Simulation summary

We ran PBEsol on Bi1 P3 Se2 Te4 in Imm2 (at 2 GPa) and found that its atomic volume is 23.7 Å³/atom.
When Si3N4 (P31c) is measured, the volume is 10.49 Å³/atom (diffraction). We ran PET-MAD-S 1.6 (machine-learned potential) on alpha-trisilicon tetranitride in P31c and found that its atomic volume is 10.4 Å³/atom.
We ran PBE on La3 Si2 in P4/mbm and found that its atomic volume is 28.2 Å³/atom.
When rock-salt aluminum monophosphide is calculated with GFN1-xTB (tight binding), the atomic volume is 17.4 Å³/atom.
When O8 Si3 Sn1 in Immm (ε_biax = -3% in the (001) plane) is calculated with SevenNet-l3i5 (machine-learned potential), the atomic volume is 8.6 Å³/atom.
In the lab, unstrained CuI (F-43m) shows a volume of 29.08 Å³/atom (diffraction). When gamma-CuI in F-43m (-1% biaxial strain in the (111) plane) is calculated with GFN1-xTB (tight binding), the atomic volume is 29.3 Å³/atom.
When In1 N5 Sc3 Y1 in Imm2 (at 5 GPa) is calculated with r2SCAN, the atomic volume is 12.1 Å³/atom.
We ran PBE on Li1 Na1 O6 Ta2 in R3 (ε_biax = -2% in the (10-10) plane) and found that its atomic volume is 11.4 Å³/atom.